Calculated properties

With LDA, we obtain for AgAu5Sn2 (Pm) an atomic volume of 18.1 Å³ per atom.
When Ta2O5 (Pmmm) is measured, the volume is 12.73 Å³/atom (diffraction). With r²SCAN, we obtain for Ta2O5 (Pmm2) an atomic volume of 12.5 Å³ per atom.
Experimentally, Cs2SiF6 (Fm-3m) has a volume of 19.52 Å³/atom (diffraction). Calculations on cubic Cs2SiF6 (Fm-3m, cubic) with PBEsol yield an atomic volume of 19.1 Å³ per atom.
Calculations on RbCuFeF5 (Imma) with PBE+U yield an atomic volume of 15.9 Å³ per atom.
Calculations on AgInMo2O8 (I-4) with CHGNet 0.3.0 (machine-learned potential) yield an atomic volume of 13.1 Å³ per atom.
With GFN1-xTB (tight binding), we obtain for trigonal ordered Si0.125Ge0.875 (P3m1, trigonal) an atomic volume of 24.0 Å³ per atom.
Calculations on tetragonal Ni3Ag3Sn2 (P-4m2, tetragonal) (under biaxial strain of -2% in the (110) plane) with PET-OMat-S (machine-learned potential) yield an atomic volume of 15.8 Å³ per atom.
Experimentally, ZrSi (Cmcm) has a volume of 17.49 Å³/atom (diffraction). Calculations on ZrSi (Cmcm) with PBEsol yield an atomic volume of 20.1 Å³ per atom.
With r2SCAN+D4, we obtain for CaSrO4 (C2/m) an atomic volume of 13.4 Å³ per atom.
Calculations on rhombohedral LaYFe2O6 (R32, rhombohedral) with MACE-MPA-0 (machine-learned potential) yield an atomic volume of 12.2 Å³ per atom.
With PBEsol, we obtain for Si2GeSn (Pmm2) an atomic volume of 24.3 Å³ per atom.
In the lab, ZnS (P63mc) shows a volume of 19.81 Å³/atom (diffraction). Calculations on hexagonal ZnS with PBE yield an atomic volume of 20.1 Å³ per atom.
Calculations on orthorhombic Ba3SnTi2O9 (Cmm2, orthorhombic) with PBEsol yield an atomic volume of 13.3 Å³ per atom.
With PBE, we obtain for tetragonal ordered CdSe0.5Te0.5 (P-4m2, tetragonal) an atomic volume of 32.9 Å³ per atom.
With SevenNet-l3i5 (machine-learned potential), we obtain for trigonal Cu4ScGa3O8 (P-3m1, trigonal) an atomic volume of 11.8 Å³ per atom.
Calculations on CuSn3O4 (P4mm) with rev-vdW-DF2 yield an atomic volume of 16.8 Å³ per atom.
As measured, SrCl2 (Fm-3m) has a volume of 28.23 Å³/atom (diffraction). With PET-OMAD-S (machine-learned potential), we obtain for fluorite-type SrCl2 an atomic volume of 27.5 Å³ per atom.
Measurements on unstrained CdS (P63mc) find a volume of 25.12 Å³/atom (diffraction). Calculations on wurtzite CdS (P6_3mc, hexagonal) (+1.2% uniaxial deformation along [0001]) with Stillinger-Weber (force field) yield an atomic volume of 25.0 Å³ per atom.
Calculations on gamma-InSe (R3m) (-0.8% uniaxial strain along [11-20]) with PET-OMat-S+D3(BJ) (machine-learned potential) yield an atomic volume of 29.2 Å³ per atom.
Calculations on hexagonal Ti3Hf2CrN6 (P-6, hexagonal) with MACE-MPA-0 (machine-learned potential) yield an atomic volume of 11.1 Å³ per atom.
Calculations on tetragonal PtH4 (I4_1md, tetragonal) (under biaxial strain of +2% in the (001) plane) with PBEsol yield an atomic volume of 7.8 Å³ per atom.
With PBE, we obtain for cubic Pr6Ni6P17 (I-43m, cubic) an atomic volume of 17.9 Å³ per atom.
With PBE, we obtain for monoclinic ordered Hf0.5Zr1.5CN (Cm, monoclinic) (under biaxial strain of -0.75% in the (100) plane) an atomic volume of 12.4 Å³ per atom.
Calculations on cubic RhCoCuAl (F-43m, cubic) with MACE-MPA-0 (machine-learned potential) yield an atomic volume of 12.6 Å³ per atom.
Calculations on monoclinic Ag2CuSn (Pm, monoclinic) with r2SCAN+D3(BJ) yield an atomic volume of 16.9 Å³ per atom.
With PBE, we obtain for Nb2WMo (Pmm2) (at 4 GPa) an atomic volume of 16.6 Å³ per atom.
With PBEsol, we obtain for tetragonal Mo2Ga3 (P4/m, tetragonal) an atomic volume of 14.9 Å³ per atom.
Calculations on monoclinic FeCo2Ni3 (P2/m, monoclinic) with MACE-MPA-0 (machine-learned potential) yield an atomic volume of 11.1 Å³ per atom.
In experiments on CsPbF3 (Pm-3m), the volume is 22.12 Å³/atom (diffraction). Calculations on cubic CsPbF3 with PBEsol yield an atomic volume of 22.2 Å³ per atom.
With rigid-ion Morse (force field), we obtain for rhombohedral ordered Mg0.5Zn0.5O (R3m, rhombohedral) an atomic volume of 11.9 Å³ per atom.
Calculations on tetragonal K2La2Si3O10 (I4/mmm, tetragonal) with r²SCAN yield an atomic volume of 11.5 Å³ per atom.
With PBE+D3(BJ), we obtain for Hg2Sb2Te5 (P-3m1) (-2% biaxial strain in the (0001) plane) an atomic volume of 29.2 Å³ per atom.